TiWO4 in #65, (010) in-plane biaxial strain of -2%; DFT-LDA; N(E) within ~0.2 eV of E_F: 0.570 states/eV per atom
YSc2InN4 in Pmm2, -2% biaxial strain in the (001) plane; r²SCAN; average electron effective mass: 0.30 mₑ
Hf4CN3 in Pmmm, +1.2% uniaxial strain along [001]; GGA-PBE; a-axis lattice constant: 3.219 angstrom; b-axis lattice constant: 4.544 angstrom; c: 6.541 angstrom; density: 13.33 g/cm^3; mean NN distance: 2.272 angstrom; minimum first-shell coordination distance d_min of Hf: 2.271 angstrom
rhombohedral TiBaO3, (0001) in-plane biaxial strain of -1.2%; PET-OMat-S+D3(BJ) (machine-learned potential); volume: 12.9 Å³ per atom; vs lab value: unstrained TiBaO3 (R3m): volume = 12.85 Å³/atom (diffraction)
39R-SiC in #160, +0.75% [0001] uniaxial strain; GGA-PBEsol; hole eff. mass (directional harmonic avg.): 0.729 mₑ; E_strained − E_unstrained: 0.950 meV per atom; uniaxial stress (tension positive): 3.959 GPa; vs lab value: unstrained SiC (4H, P63mc): hole mass = 1 m_e (300 K)
MoWO6 in #139, under an applied pressure of 7.5 GPa; PET-OMAD-S (machine-learned potential); volume: 13.3 Å³ per atom
zeta-Nb2O5; LAK; theoretical E_g^dir: 3.116 eV; vs lab value: Nb2O5 (orthorhombic T-phase, Pbam): band gap = 3.42 eV (powder, UV-vis spectroscopy)
InTaScC in #186, (0001) in-plane biaxial strain of -1.6%; GGA-PBEsol; lattice strain Δd/d_0 of the (0001) planes: 0.817 %
SiGeO4 in #65; GGA-PBEsol; volume: 8.6 Å³ per atom
willemite-II Si3N4 in #220, (111) in-plane biaxial strain of +3%; GGA-PBE; lowest optical phonon frequency at Γ (imaginary shown as negative): 275.1 cm-1; one-third of the trace of the high-frequency dielectric tensor: 4.838; vs lab value: unstrained Si3N4 (amorphous): electronic permittivity = 3.8
Co2CaNa2F8 in #166; PBE+U; maximum spin magnetic moment on a single atom: 2.750 μB
Pd2ZnBi in Fm-3m, on the lattice of Pd2AgBi; GGA-PBE; N(E) within ~0.2 eV of E_F: 0.312 states/eV per atom; average Fermi velocity: 7.462 10⁵ m/s; polycrystalline shear modulus in the Voigt-Reuss-Hill approximation: 14.73 GPa; Young's modulus (Voigt–Reuss–Hill average): 41.98 GPa; second-order elastic constant C11: 108.8 GPa; second-order elastic constant C12: 85.50 GPa